Calculated properties

PBEsol+U gives zirconium orthogermanate (space group I-4m2) a volume of 13 A^3/atom. Measurements on ZrGeO4 (I41/a) find a volume of 10.41 Å³/atom (diffraction).

r2SCAN predicts that NiTiSi4 (space group Amm2) (at 7.5 GPa) has a volume of 13 A^3/atom.